First-principles data

DD-r2SCANH run on C6Al2Cl10N2S4 (P-1) finished: calculated band gap = 2.52 eV
HSE06+D3 run on POF (P21), +2.4% uniaxial strain along [001] finished: mean electron effective mass = 1.29 m_e
DFT-r2SCAN run on BaCd2P2 (P-3m1), -1.5% biaxial strain in the (11-20) plane finished: lattice constant a = 4.386 Å, lattice constant c = 7.487 Å, density = 5.579 g/cm³, mean distance to the nearest neighbour = 2.758 Å, shortest distance from Cd to its first shell of neighbours = 2.644 Å, longest distance from Cd to its first shell of neighbours = 2.740 Å; vs observed: unstrained BaCd2P2 (P-3m1): a = 4.402 Å (powder, Guinier X-ray diffraction)
DFT-PBEsol run on monoclinic AgZn2ScSe4 (Pm) (remark: doubtful) finished: mean electronic relative permittivity = 7.675, long-wavelength refractive index (mean over directions) = 2.770
PET-OMat-S (machine-learned potential) run on tetragonal TaRhAu (I4mm) finished: volume = 16.6 Å³/atom
DFT-r2SCAN run on R-Nb2O5 (C2/m), -2% biaxial strain in the (010) plane finished: calculated smallest direct gap = 3.294 eV; vs observed: unstrained Nb2O5 (orthorhombic T-phase, Pbam): band gap 3.42 eV (powder, UV-vis spectroscopy)
rev-vdW-DF2 run on trigonal TaSn3S8 (P-3m1) finished: volume = 22.1 Å³/atom
DFT-r2SCAN run on Mn6O (P-31m), -1.5% uniaxial strain along [11-20] finished: lattice constant a = 4.533 Å, lattice constant c = 3.932 Å, density = 8.288 g/cm³, mean distance to the nearest neighbour = 1.939 Å, shortest distance from O to its first shell of neighbours = 1.930 Å, longest distance from O to its first shell of neighbours = 1.945 Å
AM05 run on BaAlBr6 (Fm-3m) (remark: without LO-TO splitting) finished: highest zone-center phonon frequency = 282 cm-1
rVV10 run on tetragonal Zr2IrNi3Si4 (P-4m2) finished: density of states within about 0.2 eV of the Fermi level = 0.409 states/eV per atom
PBEsol+DMFT run on orthorhombic Ir3Fe3Cu2 (Cmmm) finished: largest lasting moment of a d shell in the paramagnet = 2.352 μB, largest instantaneous moment of a d shell = 2.634 μB
DFT (LDA) run on rhombohedral PuGa (R-3m) (remark: not the ground state; doubtful: it relaxed to a cell whose proportions differ from the given one's by over 8%; without LO-TO splitting) finished: highest zone-center phonon frequency = 173 cm-1
rVV10 run on monoclinic C4H4I2ZnN2 (C2/c) finished: hole mass (harmonic mean over directions) = 0.641 m_e, shear modulus (Hill average) = 7.73 GPa, Young's modulus (Hill average) = 20.34 GPa, Poisson's ratio (Hill average) = 0.315
DFT-PBEsol run on ferroelectric perovskite CdTiO3 (Pna21), -0.75% biaxial strain in the (010) plane finished: calculated smallest direct gap = 2.357 eV; vs observed: unstrained CdTiO3 (Pnma): band gap 2.8 eV (powder, diffuse reflectance)
DFT-PBEsol run on Fe2Pd (P-3m1) finished: net magnetic moment = 1.98 μB/atom
mBEEF run on Li2CaAg2As2 (R-3m), -0.75% uniaxial strain along [0001] finished: density of states within about 0.2 eV of the Fermi level = 0.086 states/eV per atom, energy relative to the unstrained cell = 0.353 meV/atom, uniaxial stress, positive in tension = -0.655 GPa
DFT-PBEsol run on Ag3Sn2Sb (P4/mmm), on the lattice of Cu3Sn2Sb (remark: doubtful) finished: density of states within about 0.2 eV of the Fermi level = 0.340 states/eV per atom
r2SCAN+D3(BJ) run on C12H10Cl2ZnN2O4 (P-1), -1.5% uniaxial strain along [100] finished: mean electron effective mass = 2.39 m_e
GFN1-xTB (tight binding) run on Ge7Si (P-4m2), -1% uniaxial strain along [100] finished: lowest optical phonon at the zone centre (negative if imaginary) = 53.10 cm⁻¹
r2SCAN+rVV10 run on monoclinic Nb2S2SeTe (Pm) finished: density of states within about 0.2 eV of the Fermi level = 0.681 states/eV per atom
vdW-DF run on orthorhombic In2ZnN (Cmcm) finished: density of states within about 0.2 eV of the Fermi level = 0.215 states/eV per atom
DFT-HSE06 run on tetragonal Ba4Mg4AlGa3 (I4mm), -1.5% uniaxial strain along [110] finished: calculated band gap = 0.00 eV
DFT-r2SCAN run on rhombohedral GeSb2Te4 (R-3m), +4.5% biaxial strain in the (0001) plane finished: lattice constant a = 4.487 Å, lattice constant c = 36.82 Å, density = 6.412 g/cm³, mean distance to the nearest neighbour = 3.043 Å, shortest distance from Sb to its first shell of neighbours = 3.074 Å, longest distance from Sb to its first shell of neighbours = 3.160 Å; vs observed: unstrained GeSb2Te4 (R-3m): a = 4.25, c = 41 Å (selected-area electron diffraction); unstrained GeSb2Te4 (stable, layered, R-3m): density 6.467 g/cm³ (calculated from lattice parameters)
DFT-PBEsol run on Ti2NbTe4 (C2/m), +1.5% biaxial strain in the (001) plane finished: lattice constant a = 14.49 Å, lattice constant b = 3.713 Å, lattice constant c = 6.923 Å, density = 7.062 g/cm³, mean distance to the nearest neighbour = 2.749 Å, shortest distance from Nb to its first shell of neighbours = 2.755 Å
HSE06+BSE run on ZrMo2O8 (P-3m1), at 6 GPa finished: binding energy of the lowest direct exciton = 0.776 eV, energy of the lowest bright exciton = 3.733 eV, refractive index at 589 nm with excitons = 2.374
DFT-PBEsol run on tetragonal Mn3FePt4 (P4/mmm) (remark: not the ground state) finished: formation energy = -0.22 eV/atom
DFT-PBEsol run on hexagonal Rb2KAs (P63/mmc), +1% biaxial strain in the (0001) plane finished: density of states within about 0.2 eV of the Fermi level = 0.665 states/eV per atom, energy relative to the unstrained cell = 0.709 meV/atom, mean in-plane stress, positive in tension = 0.299 GPa
DFT-r2SCAN run on cubic Sc3Zn (Pm-3m) finished: density of states within about 0.2 eV of the Fermi level = 1.439 states/eV per atom, mean Fermi velocity = 1.878 10⁵ m/s, shear modulus (Hill average) = 36.84 GPa, Young's modulus (Hill average) = 92.24 GPa, elastic constant C11 = 98.75 GPa, elastic constant C12 = 43.63 GPa
DFT-HSE06 run on Sc3SnC2 (P63/mmc) finished: volume = 16.7 Å³/atom
DFT-PBEsol run on hexagonal MoP (P63/mmc) finished: formation energy = -0.71 eV/atom
DFT-r2SCAN run on MgMn2Zn3S2Se4 (Cm) finished: density = 4.259 g/cm³, mean distance to the nearest neighbour = 2.425 Å, lattice constant a = 20.97 Å, lattice constant b = 4.014 Å, lattice constant c = 6.580 Å, β of the conventional cell = 90.16 °
optPBE-vdW run on cubic ZrCo2 (Fd-3m) (remark: without LO-TO splitting) finished: highest zone-center phonon frequency = 295 cm-1